With r²SCAN+rVV10, we obtain for orthorhombic Ag2HfTe4Tl2 (C222) a ΔHf of -0.45 eV/atom.

Calculations on tetragonal Al4Fe5Mn (P4/m) with GGA-PBEsol yield a maximum on-site magnetic moment of 1.45 Bohr magnetons, a saturation magnetic polarisation Js of 0.01 T, a modulus of the electron spin polarization P(EF) of 56 % and a FM stabilisation energy against the most favourable competing order of -8 meV per magnetic atom.

As measured, La4O4Se3 (Amm2) has an optical gap of 1.9 eV (roughly, at an unstated temperature, by diffuse reflectance). Calculations on La4O4Se3 (Amm2) with HSE yield a computed direct gap Eg^dir of 2.28 eV.

Calculations on Cs5V3F11 (C2/m) with r²SCAN+U yield a maximum on-site magnetic moment of 2.21 Bohr magnetons, a saturation magnetic polarisation Js of 0.00 T and a FM stabilisation energy against the most favourable competing order of -77.5 meV per magnetic atom.

With r²SCAN, we obtain for K2NaTiF6 (Fm-3m) (remark: the magnetic order is undecided) a net magnetic moment μ of 0.10 Bohr magnetons per atom.

Calculations on tetragonal Fe2MnTa3 (P4/mmm) with r²SCAN yield a volume per atom of 14.3 Å^3/atom.

With r²SCAN+U, we obtain for KAgCrO4 (Cmcm) (no spin) a ΔHf of -1.58 eV/atom.

Calculations on tetragonal HgTe2Zn (I-42d) with r²SCAN yield a density of 6.82 g/cc, a formation energy ΔEcp relative to the most competing phases of 5 meV atom⁻¹ and a crystal binding energy relative to isolated atoms of 1.99 eV/atom.

With r²SCAN, we obtain for orthorhombic BRh2 (Pnnm) a volume per atom of 11.9 Å^3/atom.

Calculations on CaFe2F6 (C2/m) with r²SCAN+U yield a volume per atom of 13.5 Å^3/atom.

With r²SCAN, we obtain for orthorhombic CaCuSr (Cmcm) a volume per atom of 33.9 Å^3/atom.

With GGA-PBE, we obtain for MnSiB (Pmn21) (no spin) a ΔHf of -0.08 eV/atom.